Computed values

hexagonal AsLiNa₂ [P6₃/mmc] by PBE -> volume 22 Å³/atom
orthorhombic Cl₆CoNb [Fdd2] by PBE -> volume 28 Å³/atom
hexagonal yttrium orthoferrite [P6₃/mmc] by PBE -> volume 13 Å³/atom [experiment: YFeO3 (Pnma): volume 11.19 Å³/atom (diffraction)]
tetragonal O₅SiTi₂ [I4₁/amd] by r2SCAN -> volume 12 Å³/atom
monoclinic Cl₂I₄IrTc [C2/m] by r2SCAN+rVV10 -> volume 31 Å³/atom
rhombohedral KS₂Y [R3̄m] by HSEsol -> volume 25 Å³/atom [experiment: volume 25.54 Å³/atom (293 K, diffraction)]
BaAu2SnTe4 [I222] by r2SCAN+rVV10 -> volume 34 Å³/atom
monoclinic vanadium tetrafluoride [P2₁/c] by r2SCAN+U+rVV10 -> volume 12 Å³/atom [experiment: volume 12.83 Å³/atom (diffraction)]